Calculations on Hf2SnGeO8 in Cmmm ((010)-plane biaxial strain: +0.75%) with PBE0@PBE yield a computed band gap of 4.4 eV.
Calculations on rock-salt BaSe in Fm-3m (+2.4% biaxial strain in the (001) plane) with r2SCAN meta-GGA yield a computed band gap of 2.4 eV. In experiments on unstrained BaSe (Fm-3m), the band gap is 3.58 eV.
With HSE06@PBE, we obtain for willemite-II trisilicon tetranitride in I-43d ((111)-plane biaxial strain: -1.5%) a computed band gap of 5.5 eV. Experiment gives unstrained Si3N4 (amorphous) a band gap of 5.0 eV (approximate value).
With HSE06@PBE, we obtain for ordered In0.5Al0.5N in P3m1 (+1% axial strain in the [0001] direction) a computed band gap of 1.8 eV. In experiments on In0.5Al0.5N (alloy, wurtzite, P63mc), the optical gap is 2.56 eV (film, sputtered on sapphire, degenerate n-type 10^20-10^21 cm-3, Burstein-Moss shifted).
With HSE06@PBE, we obtain for ordered ZnS0.5Se0.5 in P3m1 (+1.5% axial strain in the [11-20] direction) a computed band gap of 2.4 eV.
Calculations on ilmenite-type sodium metabismuthate (P = 4.5 GPa) with HSE06@PBE yield a computed band gap of 2.6 eV. In experiments on NaBiO3 (R-3) at ambient pressure, the band gap is 2.53 eV.
Calculations on Sr2MoWO8 in I-4 with mBJ yield a computed band gap of 4.5 eV.
With LDA (VWN), we obtain for SnGeO4 in Cmmm a computed band gap of 0.9 eV.